Experimentally, SrCuO2 (Cmcm) has an optical gap of 1.42 eV (roughly, for light polarised along the Cu–O chains, at 300 K, by optical absorption and photoreflectance, on a single crystal). With DFT-HSE06, we obtain for a (100)-oriented surface of orthorhombic SrCuO2 (5.4 Å film) a calculated bandgap energy of 0.0 eV.
Calculations on a (11-20)-oriented surface of RbMoTeO6 (P312) (10.7 Å film) with DFT-PBEsol yield a calculated bandgap energy of 2.5 eV.
Calculations on Au2CdSiSe4 (Pmn21) with DFT-HSE06 yield a calculated bandgap energy of 1.7 eV.
With DFT-PBEsol, we obtain for Hf3AuN (Pm-3m) a calculated bandgap energy of 0.0 eV.
Calculations on a (100) film of HfMn2P2 (about 8 Å thick (on the ordered crystal's own axes), with Re for the outermost Mn) with HISS yield a calculated bandgap energy of 0.0 eV.
With HSE06@PBE, we obtain for ordered CdSe0.75S0.25 (P-43m) a calculated bandgap energy of 1.5 eV.
Calculations on a (100)-oriented surface of scandium manganese germanide (ScMnGe) (P4/nmm) (9.5 Å film) with HSE03 yield a calculated bandgap energy of 0.0 eV.
Calculations on the (110) surface of LaY5Al4 (P4/mmm) (10.0 Å film) with HSE12 yield a calculated bandgap energy of 0.0 eV.
With HSE06+D3, we obtain for Hf4ZrS10 (C2/m) a calculated bandgap energy of 1.9 eV.
Calculations on WIrRh3Ni3 (P-4m2) with DFT-HSE06 yield a calculated bandgap energy of 0.0 eV.
With vdW-DF, we obtain for NbMnRuIr (F-43m) a calculated bandgap energy of 0.0 eV.
Calculations on Nb3VO10 (Pm) with HSE06+D3 yield a calculated bandgap energy of 3.3 eV.
With DFT-r2SCAN, we obtain for a (001)-oriented surface of cubic dizirconium carbide (Fd-3m) (7.0 Å film) a calculated bandgap energy of 0.0 eV.
Measurements on CuInTe2 (I-42d) find a band gap of 0.95 eV. With DFT-HSE06, we obtain for copper indium ditelluride (Pmn21) a calculated bandgap energy of 0.3 eV.
Calculations on a (100)-oriented surface of YPt5Al2 intermetallic (I4/mmm) (6.1 Å film) with DFT-HSE06 yield a calculated bandgap energy of 0.0 eV.
Calculations on a (110)-oriented surface of chalcopyrite zinc tin nitride (I-42d) (8.4 Å film) with DFT-HSE06 yield a calculated bandgap energy of 1.4 eV.
Calculations on a sheet of Zr3TaS8 (R-3m) (2 layers) with HSE12 yield a calculated bandgap energy of 0.0 eV.
Calculations on BaAlAs2O8 (P-3m1) with optB88-vdW yield a calculated bandgap energy of 0.0 eV.
Calculations on ordered Ta2CSe1.5S0.5 (Pm) with r2SCAN+D3(BJ) yield a calculated bandgap energy of 0.0 eV.
With DFT-HSE06, we obtain for the (100) surface of Nb3Ru (Immm) (9.6 Å film) a calculated bandgap energy of 0.0 eV.
When TiIrGe (Pnma) is measured, the band gap is 0 eV (a metal, no gap). With PBEsol+DMFT, we obtain for titanium iridium germanide (TiIrGe) (P-62m) a calculated bandgap energy of 0.0 eV.
With DFT-HSE06, we obtain for the (11-20) surface of BaAu6Ge (R-3m) (10.2 Å film) a calculated bandgap energy of 0.0 eV.
Calculations on a (100)-oriented surface of ordered In0.6Ga0.4P (Imm2) (8.0 Å film) with DFT (LDA) yield a calculated bandgap energy of 1.2 eV.
In experiments on bulk Y2O3 (Ia-3), the band gap is 5.6 eV (approximate). Calculations on the (10-11) surface of A-type Y2O3 (P-3m1) (16.6 Å film) with HISS yield a calculated bandgap energy of 1.9 eV.